* triclinic SrPb$_3$Cu$_8$O$_8$ (P$\bar{1}$): r²SCAN+U bulk modulus K 57 GPa
* LaRuSn3 (Pm-3n): r²SCAN bulk modulus K 95 GPa
* GeNS (Pbcn): r²SCAN bulk modulus K 66 GPa
* orthorhombic hexavanadium tridecaoxide (Fmmm): r²SCAN bulk modulus K 184 GPa
* Cr3Rh2O12 (R-3): r²SCAN+U bulk modulus K 35 GPa
* trigonal Si$_6$As$_8$Se$_3$ (P31m): r²SCAN+D4 bulk modulus K 30 GPa
* orthorhombic Cu$_2$SiTe$_2$Se (Cmc2$_1$): r²SCAN bulk modulus K 61 GPa
* Ba2CdTe4 (Pc): r²SCAN+rVV10 bulk modulus K 31 GPa
* Nd7ThB48 (I4/mmm): r²SCAN bulk modulus K 184 GPa
* monoclinic Cs$_2$ZnHfTe$_4$ (C2/c): r²SCAN+rVV10 bulk modulus K 19 GPa
* hexagonal Ho$_3$MgBi$_5$ (P6$_3$/mcm): r²SCAN bulk modulus K 60 GPa
* triclinic As$_2$O$_2$S (P1): r²SCAN+rVV10 bulk modulus K 18 GPa
* monoclinic BaLaThAu$_3$Bi$_4$ (Cc): r²SCAN bulk modulus K 64 GPa
* monoclinic RbPrSiSe$_4$ (P2$_1$): r²SCAN+rVV10 bulk modulus K 24 GPa
* orthorhombic Cs$_3$VTe$_4$ (Pnma): r²SCAN+rVV10 bulk modulus K 14 GPa
* rhombohedral W$_5$Se$_4$S$_6$ (R3m): r²SCAN+D4 bulk modulus K 54 GPa
* YTa3O6 (P6322): r²SCAN bulk modulus K 179 GPa
* AlMoO3 (R3c): r²SCAN+U bulk modulus K 204 GPa
* TlFeO3 (Pnma): r²SCAN+U bulk modulus K 182 GPa
* monoclinic Sr$_2$Mg$_2$As$_3$ (C2/m): r²SCAN+rVV10 bulk modulus K 51 GPa
* hexagonal Zn$_4$SeS$_3$ (P6$_3$mc): r²SCAN bulk modulus K 74 GPa
* trigonal ScAl$_3$Se$_6$ (P$\bar{3}$1c): r²SCAN bulk modulus K 16 GPa
* PbTi2O5 (Pbam): r²SCAN bulk modulus K 145 GPa
* monoclinic HfTe$_2$O$_6$ (C2/m): r²SCAN bulk modulus K 33 GPa
* monoclinic CrCoB$_8$ (P2/m): r²SCAN bulk modulus K 263 GPa
* monoclinic SrMo$_2$O$_7$ (P2$_1$/c): r²SCAN bulk modulus K 25 GPa
* orthorhombic LiNbSiO$_5$ (Pnma): r²SCAN bulk modulus K 113 GPa
* orthorhombic Re$_2$AlB$_2$ (Cmmm): r²SCAN+rVV10 bulk modulus K 310 GPa
* tetragonal KCu$_4$Se$_3$ (P4/mmm): r²SCAN bulk modulus K 46 GPa
* ZnNi3F8 (R-3): r²SCAN+U bulk modulus K 137 GPa
* Zn3GaAl4 (R-3m): GGA-PBEsol bulk modulus K 82 GPa
* 2H-MoSe2 (P63/mmc): r²SCAN+rVV10 bulk modulus K 50 GPa [experimental value: bulk modulus = 45.7 GPa (2H, high-pressure X-ray diffraction)]